{"compound": "cubic AgMg2Ge", "space_group": "F-43m", "method": "PET-OMat-S (machine-learned potential)", "softest optical mode frequency at q = 0 (negative if unstable) [cm^-1]": 65.96}
{"compound": "Sr2BiNbO6", "space_group": "Amm2", "method": "SevenNet-0 (machine-learned potential)", "softest optical mode frequency at q = 0 (negative if unstable) [cm^-1]": 67.89}
{"compound": "orthorhombic VInO4", "space_group": "Cmmm", "method": "revPBE", "mean atomic volume [Å3/atom]": 11.8, "experiment": "VInO4 (Cmcm): volume = 13.53 Å³/atom (diffraction)"}
{"compound": "Sc4InAl3N8", "space_group": "C2/m", "method": "PET-OMat-S (machine-learned potential)", "E_f [eV atom⁻¹]": -1.34}
{"compound": "Sb2S2Te", "space_group": "I41md", "method": "MACE-MPA-0+D3(BJ) (machine-learned potential)", "remark": "doubtful: it relaxed to a cell whose proportions differ from the given one's by over 8%; without LO-TO splitting", "highest Γ-point phonon frequency [cm^-1]": 336}
{"compound": "monoclinic Sn5SbAs6", "space_group": "Cm", "method": "DFT (r2SCAN)", "N(E) within ~0.4 eV of EF [states/eV per atom]": 0.359}
{"compound": "anti-Ruddlesden–Popper Ba4As2O", "system": "(100) plane strained biaxially by +0.8%", "method": "SevenNet-l3i5 (machine-learned potential)", "mean atomic volume [Å3/atom]": 34.4}
{"compound": "cubic perovskite AlYO3", "method": "HSE06@PBE", "computed energy gap [eV]": 4.71}